{"compound": "AlGe2TaO6", "space_group": "P4/mmm", "method": "CHGNet 0.3.0 (machine-learned potential)", "cell volume per atom [Å^3/atom]": 11.8}
{"compound": "tetragonal ordered Ge0.2Si0.8C", "space_group": "I-4m2", "system": "uniaxial strain ε = +1.2% along [110]", "method": "DFT-PBEsol", "cell volume per atom [Å^3/atom]": 10.7}
{"compound": "wurtzite AlN", "space_group": "P63mc", "system": "using the GaN cell parameters", "method": "DFT-PBEsol", "remark": "without LO-TO splitting", "top zone-centre optical mode [cm-1]": 651, "experimental value": "AlN (F-43m): highest zone-centre phonon 646 cm⁻¹ (film, infrared spectroscopic ellipsometry)"}
{"compound": "trigonal Rb2ZnNiCl6", "space_group": "P-3m1", "method": "DFT-r2SCAN", "formation energy from the elements [eV/atom]": -1.65}
{"compound": "rhombohedral Sb2Se2Te", "space_group": "R-3m", "system": "(0001) plane strained biaxially by +3%, remaining dimensions unchanged", "method": "PBE+D3(BJ)", "remark": "doubtful: the gap is so narrow that the bands may be inverted", "orientationally averaged effective hole mass (harmonic average) [m_0]": 0.145}
{"compound": "trigonal WMoS3Se", "space_group": "P3m1", "method": "PBE+D3(BJ)", "remark": "without LO-TO splitting", "top zone-centre optical mode [cm-1]": 461}
{"compound": "tetragonal PbZrO3", "space_group": "P4mm", "system": "using the PbTiO3 cell parameters", "method": "rev-vdW-DF2", "elastic constant C44 [GPa]": 54.63, "polycrystalline Poisson's ratio ν (Hill average)": 0.356, "longitudinal sound speed in the polycrystalline material [km s⁻¹]": 5.838, "transverse sound velocity v_t of the polycrystalline aggregate [km s⁻¹]": 2.759, "Debye characteristic temperature from elastic data [K]": 395.0}
{"compound": "Sc2TeSe", "space_group": "P3m1", "method": "PBE+D3(BJ)", "bulk modulus [GPa]": 50}
{"compound": "trigonal ScCu2AlO4", "space_group": "P-3m1", "method": "PBE+U+D3(BJ)-ATM", "Debye characteristic temperature from elastic data [K]": 487.6}
{"compound": "zinc-blende InP", "space_group": "F-43m", "system": "uniaxial strain ε = -1% along [110]", "method": "GFN1-xTB (tight binding)", "elastic strain energy [meV per atom]": 0.590, "uniaxial stress σ (positive in tension) [GPa]": -0.724}
{"compound": "cubic VFeP", "space_group": "F-43m", "method": "DFT-r2SCAN", "formation energy from the elements [eV/atom]": -0.65}
{"compound": "rhombohedral Hf2CN", "space_group": "R-3m", "system": "under biaxial strain of -1% in the (0001) plane", "method": "DFT-PBEsol", "lattice strain perpendicular to the (0001) planes [%]": 0.620}
{"compound": "cubic Al", "space_group": "Im-3m", "method": "DFT-PBE", "density of states within about 0.2 eV of the Fermi energy [states/eV per atom]": 0.420, "mean Fermi velocity ⟨v_F⟩ [10⁵ m/s]": 16.44}
{"compound": "Ga6PAs4Sb", "space_group": "R3", "system": "on the lattice of In6PAs4Sb", "method": "DFT-HSE06", "calculated band gap [eV]": 0.00}
{"compound": "orthorhombic MnWCoNi", "space_group": "Fmmm", "system": "under biaxial strain of +0.75% in the (001) plane", "method": "DFT-r2SCAN", "cell volume per atom [Å^3/atom]": 11.7}
{"compound": "monoclinic Ge3N2P2", "space_group": "Pm", "method": "SevenNet-0 (machine-learned potential)", "formation energy from the elements [eV/atom]": 0.10}